DFT results

Task: estimate the AM05 result for tetragonal YAu₃Ge (P4mm).
Answer: enthalpy of formation -0.49 eV/atom

Q: What does PET-OMat-S (machine-learned potential) give for rhombohedral ordered In₀.₆Al₀.₄P₀.₈Sb₀.₂ (R3m)?
A: The enthalpy of formation is -0.28 eV/atom.

Q: What does mBEEF give for monoclinic Ac₂NSeI (C2/m) (remark: doubtful: it includes the strain energy of another functional's geometry)?
A: The enthalpy of formation is -1.89 eV/atom.

Q: What does DFT-HSE06 give for LaAuZnP2 (P3m1)?
A: The enthalpy of formation is -0.86 eV/atom.

Task: estimate the DFT-r2SCAN result for cubic Au₂TiAl (Fm3̄m).
Answer: enthalpy of formation -0.47 eV/atom

Q: What does rSCAN give for tetragonal Ti₄Mo₄C₃N (I4mm) (remark: doubtful: it includes the strain energy of another functional's geometry)?
A: The enthalpy of formation is -0.80 eV/atom.

Q: What does DFT (LDA) give for rhombohedral GeCdZn₅Se₇ (R3m) (remark: doubtful: it includes the strain energy of another functional's geometry)?
A: The enthalpy of formation is -0.50 eV/atom.

Q: What does SG4 give for La2SbTe (R-3m)?
A: The enthalpy of formation is -1.46 eV/atom.

Task: estimate the DFT-HSE06 result for Ti2PtNiAl2 (P-6m2) (remark: doubtful: it includes the strain energy of another functional's geometry).
Answer: enthalpy of formation -0.75 eV/atom

Task: estimate the SCAN result for monoclinic MgPbCdSnTe₄ (P2/m).
Answer: enthalpy of formation -0.44 eV/atom

Task: estimate the r2SCAN+D4 result for triclinic CuC₂N₂O₂ (P1̄) (remark: not the ground state; doubtful: it includes the strain energy of another functional's geometry).
Answer: enthalpy of formation -0.32 eV/atom

Q: What does DFT-HSE06 give for HfNi (P4/nmm)?
A: The enthalpy of formation is -0.25 eV/atom.
Experiment gives HfNi (Cmcm) a formation enthalpy of -96.6 kJ/mol, or -0.5006 eV/atom (298 K, direct synthesis calorimetry).

Task: estimate the DFT-PBEsol result for trigonal SnHgS₂ (P3m1).
Answer: enthalpy of formation -0.27 eV/atom

Task: estimate the N12 result for TiTe2 (Pbcn).
Answer: enthalpy of formation -0.57 eV/atom
When TiTe2 (P-3m1) is measured, the formation enthalpy is -50.9 kcal/mol.

Q: What does DFT-HSE06 give for NbPt6Ga (P4/mmm) (remark: doubtful: it includes the strain energy of another functional's geometry)?
A: The enthalpy of formation is -0.73 eV/atom.

Q: What does DFT-PBEsol give for SrSnWO6 (P312)?
A: The enthalpy of formation is -2.29 eV/atom.

Task: estimate the DFT (LDA) result for fluorite TiO2 (Fm-3m).
Answer: enthalpy of formation -3.19 eV/atom
Experimentally, TiO2 (rutile, P42/mnm) has a formation enthalpy of -944 kJ/mol (298.15 K).

Q: What does rSCAN give for tetragonal GaBP₂ (P4̄m2)?
A: The enthalpy of formation is -0.27 eV/atom.

Q: What does DFT-PBEsol give for tetragonal ScYPt₂ (P4/mmm)?
A: The enthalpy of formation is -1.18 eV/atom.

Task: estimate the DFT-PBEsol result for LiAgSc2S4 (I-4).
Answer: enthalpy of formation -1.37 eV/atom

Q: What does DFT-r2SCAN give for tetragonal BaTaO₃ (P4/mmm)?
A: The enthalpy of formation is -3.14 eV/atom.

Q: What does r2SCAN+D3(BJ)-ATM give for rhombohedral Mg₃In₂O₆ (R3m)?
A: The enthalpy of formation is -2.36 eV/atom.

Q: What does DFT-r2SCAN give for tetragonal TiNbMoGa (P4mm)?
A: The enthalpy of formation is -0.36 eV/atom.

Task: estimate the DFT-r2SCAN result for Au2MgZnAs2 (P-4m2) (remark: doubtful: it relaxed to a cell whose proportions differ from the given one's by over 8%).
Answer: enthalpy of formation -0.14 eV/atom

Task: estimate the PET-OMAD-S (machine-learned potential) result for antifluorite magnesium germanide (Fm3̄m).
Answer: enthalpy of formation -0.29 eV/atom
Measurements on it find a formation enthalpy of -115 kJ/mol (CaF2 type (C1), 298 K).

Task: estimate the DFT-HSE06 result for monoclinic Ag₃Tl₃TeSe₅ (Cm) (remark: doubtful: it includes the strain energy of another functional's geometry).
Answer: enthalpy of formation -0.12 eV/atom

Q: What does vdW-DF-cx give for tetragonal LaYCu₂O₂Te₂ (P4mm) (remark: doubtful: it includes the strain energy of another functional's geometry)?
A: The enthalpy of formation is -1.94 eV/atom.

Task: estimate the DFT-PBEsol result for orthorhombic ordered LaCo₂As₀.₅P₁.₅ (Amm2).
Answer: enthalpy of formation -1.01 eV/atom

Q: What does DFT-PBEsol give for cubic ordered CsSr₀.₅Ca₀.₅Br₃ (Fm3̄m)?
A: The enthalpy of formation is -2.13 eV/atom.

Task: estimate the PBEsol+D3(BJ) result for tetragonal BaAl₂Te₄ (I422).
Answer: enthalpy of formation -0.84 eV/atom

Task: estimate the DFT-r2SCAN result for tetragonal ordered Ge₀.₂₅Si₀.₇₅C (P4̄m2).
Answer: enthalpy of formation -0.18 eV/atom

Task: estimate the DFT-PBEsol result for cubic MgZrPdZn (F4̄3m).
Answer: enthalpy of formation -0.49 eV/atom